Be3HgSe4 in P-43m, No. 215; hybrid DFT (HSE06); unit-cell edge length a 5.416 Å; density 5.682 g/cm³; mean distance to the closest neighbouring atom 2.317 Å
Zr4PtCu in I422, No. 97; DFT (r2SCAN); unit-cell edge length a 6.681 Å; lattice parameter c 5.285 Å; density 8.779 g/cm³; mean distance to the closest neighbouring atom 2.774 Å; shortest Cu–neighbor distance in the first coordination shell 2.642 Å; distance from copper to the furthest atom in its first coordination sphere 2.840 Å
SmMnSi in P4/nmm, No. 129; DFT-PBEsol; unit-cell edge length a 3.915 Å; lattice parameter c 7.193 Å; density 7.030 g/cm³; mean distance to the closest neighbouring atom 2.578 Å [experiment: a = 4.047, c = 7.255 Å (powder X-ray diffraction)]
BaMgAu in P-62m; DFT (r2SCAN); unit-cell edge length a 8.311 Å; lattice parameter c 4.437 Å; density 6.731 g/cm³; mean distance to the closest neighbouring atom 3.128 Å; shortest Mg–neighbor distance in the first coordination shell 2.869 Å; distance from magnesium to the furthest atom in its first coordination sphere 3.349 Å
C6H14N4O4Te2 in P-1, No. 2; r²SCAN+D3(BJ); unit-cell edge length a 6.165 Å; unit-cell parameter b 7.797 Å; lattice parameter c 8.601 Å; density 2.192 g/cm³; mean distance to the closest neighbouring atom 1.173 Å
TaVP2O10 in P4mm, No. 99; hybrid DFT (HSE06); unit-cell edge length a 6.268 Å; lattice parameter c 4.204 Å; density 4.564 g/cm³; mean distance to the closest neighbouring atom 1.562 Å; shortest O–neighbor distance in the first coordination shell 1.514 Å; distance from oxygen to the furthest atom in its first coordination sphere 1.778 Å
VHf2TaSi4 in Pmmm, No. 47, at a pressure of 12 GPa; DFT (r2SCAN); unit-cell edge length a 3.578 Å; unit-cell parameter b 4.406 Å; lattice parameter c 7.437 Å; density 9.931 g/cm³; mean distance to the closest neighbouring atom 2.546 Å
C2H12Ga2N2 in P21/c; HSE06+D3; unit-cell edge length a 4.987 Å; unit-cell parameter b 7.212 Å; lattice parameter c 10.78 Å; density 1.944 g/cm³; mean distance to the closest neighbouring atom 1.229 Å; conventional unit cell angle β 116.3 °
chalcopyrite CdSnP2 in I-42d, -3% biaxial strain in the (001) plane; hybrid DFT (HSE06); unit-cell edge length a 5.754 Å; lattice parameter c 11.96 Å; density 4.914 g/cm³; mean distance to the closest neighbouring atom 2.513 Å; shortest Cd–neighbor distance in the first coordination shell 2.550 Å; distance from cadmium to the furthest atom in its first coordination sphere 2.550 Å [experiment: unstrained CdSnP2 (I-42d): a = 5.9, c = 11.52 Å; unstrained CdSnP2 (chalcopyrite, I-42d): density 4.86 g/cm³ (from lattice constants)]
C10H10O2S2 in C2/c, No. 15, under biaxial strain of -1.5% in the (010) plane; HSE06+D3; unit-cell edge length a 21.97 Å; unit-cell parameter b 5.394 Å; lattice parameter c 9.005 Å; density 1.507 g/cm³; mean distance to the closest neighbouring atom 1.180 Å; shortest O–neighbor distance in the first coordination shell 1.351 Å [experiment: C10H10O2S2 (C2/c): a = 22.175, b = 5.392, c = 9.083 Å (single crystal, 153 K, single-crystal X-ray diffraction, on the paper's own axes)]
In4Al2NAs5 in P3m1, No. 156, at a pressure of 4.5 GPa; DFT (r2SCAN); unit-cell edge length a 4.002 Å; lattice parameter c 19.78 Å; density 5.460 g/cm³; mean distance to the closest neighbouring atom 2.368 Å; shortest Al–neighbor distance in the first coordination shell 1.847 Å; distance from aluminum to the furthest atom in its first coordination sphere 2.432 Å
HfTiVSe6 in Cm, No. 8, -3% uniaxial strain parallel to [010]; r²SCAN+D3(BJ); unit-cell edge length a 13.85 Å; unit-cell parameter b 3.464 Å; lattice parameter c 8.717 Å; density 6.263 g/cm³; mean distance to the closest neighbouring atom 2.548 Å; shortest Hf–neighbor distance in the first coordination shell 2.600 Å
LiYCr2O6 in Pmn21, No. 31; PBE+U; unit-cell edge length a 7.401 Å; unit-cell parameter b 5.443 Å; lattice parameter c 5.154 Å
Al2SSe2 in Cc, No. 9, -0.5% uniaxial strain parallel to [001]; hybrid DFT (HSE06); unit-cell edge length a 11.67 Å; unit-cell parameter b 6.653 Å; lattice parameter c 7.314 Å; density 3.327 g/cm³; mean distance to the closest neighbouring atom 2.277 Å; shortest Al–neighbor distance in the first coordination shell 2.181 Å
Ag2Te2Se in C2/m, No. 12, under biaxial strain of -3% in the (001) plane; DFT (r2SCAN); unit-cell edge length a 7.049 Å; unit-cell parameter b 4.030 Å; lattice parameter c 9.352 Å; density 7.122 g/cm³; mean distance to the closest neighbouring atom 2.741 Å; shortest Te–neighbor distance in the first coordination shell 2.692 Å
dicobalt carbide in Pnnm, No. 58, +0.8% uniaxial strain parallel to [001]; DFT (r2SCAN); unit-cell edge length a 4.310 Å; unit-cell parameter b 4.317 Å; lattice parameter c 2.883 Å; density 8.041 g/cm³; mean distance to the closest neighbouring atom 1.882 Å; shortest C–neighbor distance in the first coordination shell 1.882 Å [experiment: Co2C (Pnnm): a = 4.371, b = 4.447, c = 2.897 Å (diffraction, on the paper's own axes); unstrained Co2C (Pnnm): density 7.76 g/cm³]
CH7P7O4 in Pc, No. 7, under biaxial strain of +2% in the (100) plane; HSE06+D3; unit-cell edge length a 3.748 Å; unit-cell parameter b 8.910 Å; lattice parameter c 17.61 Å; density 1.716 g/cm³; mean distance to the closest neighbouring atom 1.481 Å; shortest P–neighbor distance in the first coordination shell 1.406 Å
Sn4SiCGe4 in P1, at 4 GPa; DFT (r2SCAN); unit-cell edge length a 5.692 Å; unit-cell parameter b 6.872 Å; lattice parameter c 6.948 Å; density 5.881 g/cm³; mean distance to the closest neighbouring atom 2.270 Å; shortest C–neighbor distance in the first coordination shell 1.875 Å
Sc2In3Ga2N7 in I4mm, No. 107, at a pressure of 2 GPa; DFT (r2SCAN); unit-cell edge length a 3.191 Å; lattice parameter c 31.39 Å; density 6.983 g/cm³; mean distance to the closest neighbouring atom 2.183 Å; shortest Sc–neighbor distance in the first coordination shell 2.111 Å; distance from scandium to the furthest atom in its first coordination sphere 2.335 Å
Co6Fe3Al2In in Immm, No. 71, -0.75% uniaxial strain parallel to [100]; DFT-PBEsol; unit-cell edge length a 4.000 Å; unit-cell parameter b 5.778 Å; lattice parameter c 12.09 Å; density 8.200 g/cm³; mean distance to the closest neighbouring atom 2.420 Å; shortest In–neighbor distance in the first coordination shell 2.527 Å
Ga2TaSbO8 in Cmmm, No. 65; hybrid DFT (HSE06); unit-cell edge length a 6.420 Å; unit-cell parameter b 6.636 Å; lattice parameter c 6.109 Å; density 7.274 g/cm³; mean distance to the closest neighbouring atom 1.972 Å; shortest Ga–neighbor distance in the first coordination shell 1.971 Å
Cr3Al2B2 in Cmmm, +2% biaxial strain in the (001) plane; DFT (r2SCAN) (remark: not the ground state); unit-cell edge length a 2.992 Å; unit-cell parameter b 17.46 Å; lattice parameter c 2.921 Å; density 5.040 g/cm³; mean distance to the closest neighbouring atom 2.163 Å; shortest Al–neighbor distance in the first coordination shell 2.290 Å
Ta5W4Mo in P4/mmm, No. 123, +1.5% uniaxial strain parallel to [110]; DFT (r2SCAN); unit-cell edge length a 3.235 Å; lattice parameter c 16.07 Å; density 17.14 g/cm³; mean distance to the closest neighbouring atom 2.772 Å; shortest W–neighbor distance in the first coordination shell 2.773 Å; distance from tungsten to the furthest atom in its first coordination sphere 2.822 Å
La6In2C in Fm-3m, No. 225, at a pressure of 6 GPa; DFT (r2SCAN); unit-cell edge length a 9.905 Å; density 7.348 g/cm³; mean distance to the closest neighbouring atom 2.707 Å; shortest C–neighbor distance in the first coordination shell 2.480 Å; distance from carbon to the furthest atom in its first coordination sphere 2.480 Å; dilatation ΔV/V -12.23 %
BaFeS2O8 in P-3m1, No. 164, -0.75% uniaxial strain parallel to [0001]; hybrid DFT (HSE06); unit-cell edge length a 5.228 Å; lattice parameter c 7.387 Å; density 3.659 g/cm³; mean distance to the closest neighbouring atom 1.639 Å; shortest Ba–neighbor distance in the first coordination shell 2.854 Å; distance from barium to the furthest atom in its first coordination sphere 3.046 Å
K3In2Br5 in I4/mmm, No. 139; DFT (r2SCAN); unit-cell edge length a 4.677 Å; lattice parameter c 33.08 Å; density 3.426 g/cm³; mean distance to the closest neighbouring atom 3.300 Å; shortest In–neighbor distance in the first coordination shell 3.304 Å; distance from indium to the furthest atom in its first coordination sphere 3.330 Å
BaHgAsF in P4/nmm, No. 129; DFT (r2SCAN); unit-cell edge length a 4.485 Å; density 7.658 g/cm³; mean distance to the closest neighbouring atom 2.742 Å; shortest Ba–neighbor distance in the first coordination shell 2.664 Å; distance from barium to the furthest atom in its first coordination sphere 2.664 Å
Mn4Co8Sn3Si in R-3m, No. 166; DFT-PBEsol; unit-cell edge length a 4.110 Å; lattice parameter c 40.44 Å; density 9.057 g/cm³; mean distance to the closest neighbouring atom 2.442 Å
Pd9AgBi2 in P4/mmm, No. 123, at a pressure of 2 GPa; DFT (r2SCAN); unit-cell edge length a 4.039 Å; lattice parameter c 12.06 Å; density 12.52 g/cm³; mean distance to the closest neighbouring atom 2.813 Å; shortest Bi–neighbor distance in the first coordination shell 2.807 Å; distance from bismuth to the furthest atom in its first coordination sphere 2.943 Å
LaSc3Co4Ge2Si2 in I4mm, No. 107, under biaxial strain of -3% in the (001) plane; DFT (r2SCAN); unit-cell edge length a 5.286 Å; lattice parameter c 14.24 Å; density 5.935 g/cm³; mean distance to the closest neighbouring atom 2.450 Å; shortest Si–neighbor distance in the first coordination shell 2.265 Å; distance from silicon to the furthest atom in its first coordination sphere 2.273 Å
SiBr3At in Pmn21, No. 31; HSE06+D3; unit-cell edge length a 8.667 Å; unit-cell parameter b 7.199 Å; lattice parameter c 6.714 Å; density 3.788 g/cm³; mean distance to the closest neighbouring atom 2.261 Å
Co2IrMoO8 in C2/m, No. 12; PBE+U; unit-cell edge length a 9.705 Å; unit-cell parameter b 8.696 Å; lattice parameter c 7.952 Å; conventional unit cell angle β 115.1 °